Computed values

At the r2SCAN level, ordered Cs0.5Li0.5H in P4/mmm shows a volume of 20.3 Å³/atom.
At the HSE06 level, CdP4 in P21/c shows a calculated least direct gap of 1.12 eV. Measurements on CdP4 (P21/c) find a band gap of 1.0 eV (monoclinic).
According to a learned potential, which relaxed it where DFT didn't, ZrIn3SiP in P4/nmm has a volume, as a learned potential alone relaxes it of 21.31 Å³ per atom, a formation energy, as a learned potential alone relaxes it of -0.409 eV per atom and an energy above rivals, as a learned potential alone relaxes it of 100 meV per atom.
At the PBEsol level, TiAlKO4 in Pnn2 shows a density of 2.64 g/cm³.
According to PBEsol, Co3PaB2 in P6/mmm has a volume of 10.6 Å³/atom.
According to r2SCAN, Nb2O5 in Cm (spin-unpolarized) has a density of 4.29 g/cm³ and a cohesive energy of 6.72 eV/atom. Experiment gives Nb2O5 (phase not stated) a density of 4.5 g/cm³ and a cohesive energy of 6.79 eV per atom.
According to r2SCAN+rVV10, Na5PS4I2 in Amm2 has a bulk modulus of 20 GPa.
At the r2SCAN level, OsLi2P2 in P4/mbm shows a volume of 14.0 Å³/atom.
According to r2SCAN, TeIBr in P21/m has a volume of 36.2 Å³/atom.
At the HSE06 level, YBa2PO6 in Fm-3m shows a calculated band gap of 6.06 eV.
At the r2SCAN level, Zn5La in P6/mmm shows a volume of 17.9 Å³/atom. As measured, it has a volume of 18.36 Å³/atom (296 K, diffraction).
According to linear response in PBEsol, MgNa3 in Pm-3m has an electron-phonon coupling λ of 0.29.
According to HSE06, HoLiS2 in R-3m (remark: 4f levels left out) has a calculated least direct gap of 3.90 eV.
At the at 0 K, the Pockels tensor level, TaMg5O3N3 in C2/m shows a largest clamped Pockels coefficient r of 0.00 pm/V, a largest clamped n³r over the permittivity along the field of 0.00 pm/V and a clamped n³r in the best direction of 0.0 pm/V.
At the HSE06 level, InZnPS in R3m shows a calculated least direct gap of 1.68 eV, a density of 4.37 g/cm³ and an energy above competing phases of 64 meV/atom.
At the HSE06 level, Mg2GeO4 in Fd-3m shows a calculated band gap of 5.22 eV. When Mg2GeO4 (spinel, Fd-3m) is measured, the optical gap is 5.1 eV (film, spectroscopic ellipsometry).
According to r2SCAN, RhLi3H4 in I4/mmm has an energy of formation of -0.48 eV/atom.
According to a constant relaxation time in r2SCAN, CuLi3S2 in P-4m2 (temperature: 300, doping: 19) has a Seebeck coefficient with 10¹⁹ electrons per cm³ at 300 K from the bands alone of -231 μV/K and a Seebeck coefficient with 10¹⁹ holes per cm³ at 300 K from the bands alone of 413 μV/K.
According to PBEsol, ScZrP in Pnma (wavelength: 633, thickness: 10) has a least plasma energy over polarisations of 1.86 eV, a ratio of the second-greatest to the greatest of the three principal plasma energies of 0.94, a reflectance at 633 nm of 48 %, a plasmonic quality −ε1/ε2 at 633 nm of 0.00, a lightness L* of 74 and a redness a* of 1.
According to an optimally tuned hybrid (PBE-based), CuRhO2 in P63/mmc has a tuned share of exact exchange at short range of 27.2 % and a spread of the Wannier function that it's tuned on of 0.68 Å².
At the HSE06 level, BaB2O4 in R3c shows an electronic permittivity of 2.58, a lowest optical vibration at Γ of 48 cm⁻¹ and a highest vibration at Γ, with the longitudinal shift of 1565 cm⁻¹.
According to r2SCAN, CuScSi in P63/mmc has a width of the hyperbolic range of photon energy of 0.13 eV, a chroma C* of 15, a lightness L* of 75, a redness a* of 7, a yellowness b* of 13 and a least plasma energy over polarisations of 2.55 eV.
At the PBEsol level, Sn2AlPt2 in P-4m2 shows a volume of 22.8 Å³/atom.
According to r2SCAN, CdCs4C16 in P-3m1 has a width of the clear window above the lowest plasmon of 0.20 eV, a width of the hyperbolic range of photon energy of 0.12 eV, a chroma C* of 43, a lightness L* of 38, a redness a* of 43 and a yellowness b* of 6.